We ran DFT-PBE on Nb₂ZrHfO₈ (P422) and found that its lattice parameter a is 5.134 Å and its c-axis length is 5.084 Å.
We ran DFT-PBEsol on a gallium dopant on a magnesium site (Ga_Mg) in ZnMgO₂ (P-6m2) (1 in 8) and found that its lattice parameter a is 3.479 Å, its c-axis length is 4.322 Å, its mean dopant-site bond length (CN = 5) is 1.989 Å and its change in cell volume per atom is 1.193 %.
We ran DFT-PBEsol on bcc nickel and found that its lattice parameter a is 2.755 Å, its mass density is 9.327 g/cm^3, its average nearest-neighbor distance is 2.385 Å and its average bond length from Ni to its 8 closest atoms is 2.385 Å. When Ni (Im-3m) is measured, a = 2.82 Å (film, 3.5 nm, grazing-angle XRD). When Ni (α) is measured, the density is 8.9 g/cm³ (293 K).
When a gallium dopant on a germanium site (Ga_Ge) (next to 3 Ge and 1 Sn) in SnGe₂C (R3m) (1 in 14) is calculated with DFT-PBEsol, the lattice parameter a is 3.749 Å, the c-axis length is 18.89 Å, the mean dopant-site bond length (CN = 4) is 2.415 Å and the change in cell volume per atom is -0.306 %.
We ran DFT-PBEsol on a carbon dopant on a nitrogen site (C_N) (next to 4 Nb and 2 Ta) in NbTaN₂ (Pmm2) (6.25% C) and found that its lattice parameter a is 2.862 Å, its cell length b is 2.934 Å, its c-axis length is 5.088 Å, its mean dopant-site bond length (CN = 6) is 2.215 Å and its change in cell volume per atom is 0.277 %.
We ran DFT-PBE on a boron dopant on a silicon site (B_Si) in SnSiGe₂ (R3m) (1 in 7) and found that its lattice parameter a is 4.106 Å, its c-axis length is 20.53 Å, its mean dopant-site bond length (CN = 4) is 2.192 Å and its change in cell volume per atom is -3.296 %.
We ran DFT-PBEsol on MgNi (Pm-3m) and found that its lattice parameter a is 3.009 Å.
We ran DFT (r2SCAN) on a bismuth dopant on a lead site (Bi_Pb) in PbGe (F-43m) (25% Bi) and found that its lattice parameter a is 6.408 Å, its mean dopant-site bond length (CN = 4) is 2.808 Å and its change in cell volume per atom is 3.005 %.
We ran DFT-PBEsol on a tin dopant on a tantalum site (Sn_Ta) (site 1 of 3) in NbTa₃C₃ (R3m) (16.7% Sn) and found that its lattice parameter a is 3.137 Å, its c-axis length is 31.79 Å, its mean dopant-site bond length (CN = 6) is 2.633 Å and its change in cell volume per atom is 6.190 %.
When Mn₂CsP₂ (I4/mmm) is calculated with DFT-PBEsol, the lattice parameter a is 3.751 Å and the c-axis length is 14.47 Å. Measurements on it find a = 4.074, c = 14.12 Å (10 K, X-ray powder diffraction).
We ran DFT-PBEsol on AlInPAs (Cc) and found that its lattice parameter a is 8.162 Å, its cell length b is 8.161 Å and its c-axis length is 7.034 Å.
We ran DFT-PBE on In₂Ni₃Sb₂ (Cm) and found that its lattice parameter a is 12.39 Å, its cell length b is 4.069 Å, its c-axis length is 5.291 Å and its conventional unit-cell parameter β is 104.9 degrees.
We ran DFT-PBEsol on Li₂Si (R-3m) and found that its lattice parameter a is 4.332 Å, its c-axis length is 18.43 Å, its mass density is 1.396 g/cm^3, its average nearest-neighbor distance is 2.509 Å and its minimum distance between any two atoms is 2.278 Å. In the lab, Li2Si (C2/m) shows a density of 1.364 g/cm³.
We ran DFT-PBE on Ge₄Si (C2/m) and found that its lattice parameter a is 13.36 Å, its cell length b is 4.035 Å, its c-axis length is 9.874 Å, its mass density is 4.568 g/cm^3, its average nearest-neighbor distance is 2.445 Å and its conventional unit-cell parameter β is 119.5 degrees.
We ran DFT (r2SCAN) on an antimony dopant on a germanium site (Sb_Ge) in GeSnO₄ (Cmmm) (1 in 4) and found that its lattice parameter a is 6.548 Å, its cell length b is 6.624 Å, its c-axis length is 3.103 Å, its mean dopant-site bond length (CN = 6) is 2.040 Å and its change in cell volume per atom is 5.130 %.
When tetragonal WSi2 (I4/mmm) is calculated with DFT-PBE, the lattice parameter a is 3.232 Å, the c-axis length is 7.876 Å, the mass density is 9.691 g/cm^3, the average nearest-neighbor distance is 2.615 Å and the minimum distance between any two atoms is 2.607 Å. Experiment gives it a = 3.218, c = 7.896 Å (MoSi2 type) and a density of 9870 kg/m³ (C11b).
When a tellurium dopant on an iodine site (Te_I) in AgCu₃I₄ (P-43m) (12.5% Te) is calculated with DFT-PBEsol, the lattice parameter a is 6.047 Å.
When a gold dopant on a silver site (Au_Ag) (site 2 of 5) in Sn₂CuAg₅ (Pm) (under +0.8% of biaxial strain in the (001) plane (on the ordered crystal's own axes), 20% Au) is calculated with DFT-PBEsol, the lattice parameter a is 5.074 Å, the cell length b is 4.722 Å, the c-axis length is 5.866 Å, the mean dopant-site bond length (CN = 12) is 2.921 Å and the change in cell volume per atom is -0.065 %.
When GaTe (R3m) is calculated with PBE+D3(BJ), the lattice parameter a is 4.083 Å, the c-axis length is 24.78 Å, the mass density is 5.495 g/cm^3, the average nearest-neighbor distance is 2.561 Å and the mean layer spacing is 8.259 Å. In experiments on GaTe (monoclinic, C2/m), the density is 5.44 g/cm³.
When Si₄GeSn₃ (P2) is calculated with DFT-PBEsol, the lattice parameter a is 5.848 Å, the cell length b is 5.902 Å, the c-axis length is 5.861 Å and the conventional unit-cell parameter β is 90.40 degrees.
We ran DFT-PBE on an aluminum dopant on a silicon site (Al_Si) (next to 4 Ge) in SiGe (Amm2) (under -1.2% of biaxial strain in the (100) plane ({110} on the underlying cubic axes), 6.25% Al) and found that its lattice parameter a is 4.008 Å, its cell length b is 7.839 Å, its c-axis length is 11.08 Å, its mean dopant-site bond length (CN = 4) is 2.451 Å and its change in cell volume per atom is 0.293 %.
When WCoP (Pnma) is calculated with DFT-PBE, the lattice parameter a is 5.789 Å, the cell length b is 3.754 Å, the c-axis length is 6.744 Å, the mass density is 12.41 g/cm^3, the average nearest-neighbor distance is 2.252 Å and the minimum distance between any two atoms is 2.186 Å.
When Ga4Te2SeS (P3m1) is calculated with PBE+D3(BJ), the lattice parameter a is 3.901 Å and the c-axis length is 16.24 Å.
We ran DFT-PBEsol on CuAgCl₂ (P3m1) and found that its lattice parameter a is 3.787 Å, its c-axis length is 6.832 Å, its mass density is 4.742 g/cm^3, its average nearest-neighbor distance is 2.322 Å and its average bond length from Ag to its 4 closest atoms is 2.543 Å.
We ran DFT-PBEsol on ScZrCu2 (P4/mmm) and found that its lattice parameter a is 3.186 Å and its c-axis length is 6.568 Å.
When Zn₃MgO₄ (P3m1) is calculated with DFT-PBE, the lattice parameter a is 3.293 Å, the c-axis length is 10.52 Å, the mass density is 4.782 g/cm^3, the average nearest-neighbor distance is 1.999 Å and the minimum distance between any two atoms is 1.985 Å.
We ran DFT (r2SCAN) on an aluminum dopant on a silicon site (Al_Si) in Mo₂Zr₂C₃Si (P6₃mc) (16.7% Al) and found that its lattice parameter a is 3.200 Å, its c-axis length is 23.36 Å, its mean dopant-site bond length (CN = 6) is 2.821 Å and its change in cell volume per atom is 0.526 %.
We ran PBE+D3(BJ) on PtSnSe₄ (C2/m) and found that its lattice parameter a is 12.74 Å, its cell length b is 3.810 Å, its c-axis length is 6.578 Å, its mass density is 7.604 g/cm^3, its average nearest-neighbor distance is 2.563 Å and its conventional unit-cell parameter β is 120.6 degrees.
We ran DFT-PBE on ZnMgTe₂ (Pmn2₁) and found that its lattice parameter a is 4.461 Å, its cell length b is 7.806 Å, its c-axis length is 7.307 Å, its mass density is 4.501 g/cm^3, its average nearest-neighbor distance is 2.708 Å and its minimum distance between any two atoms is 2.675 Å.
When a (111) film of PtFe3 (about 8 Å thick) is calculated with DFT-PBEsol, the lattice parameter a is 5.194 Å, the average nearest-neighbor distance is 2.568 Å and the thickness d from the bottommost to the topmost atom is 6.362 Å.
When zincblende cadmium(II) sulfide (F-43m) is calculated with DFT (LDA), the lattice parameter a is 5.773 Å, the mass density is 4.987 g/cm^3, the average nearest-neighbor distance is 2.500 Å and the average bond length from Cd to its 4 closest atoms is 2.500 Å. In experiments on it, a = 5.82 Å (zincblende, 300 K) and the density is 4.835 g/cm³ (hawleyite, X-ray density).
When Sc substituting for Nb in TaNbS2Se2 (P-6m2) (1 in 4) is calculated with PBE+D3(BJ), the lattice parameter a is 3.392 Å, the c-axis length is 12.24 Å, the mean dopant-site bond length (CN = 6) is 2.555 Å and the change in cell volume per atom is 1.526 %.